{"compound": "C14 ScFe2", "space_group": "P63/mmc", "method": "rVV10", "unit-cell parameter a [Å]": 4.912, "lattice constant c [Å]": 8.066, "measured": "a = 4.954, c = 8.104 Å (powder, energy-dispersive XRD at zero pressure)"}
{"compound": "tetragonal TbPO4", "method": "rev-vdW-DF2", "compression modulus [GPa]": 148}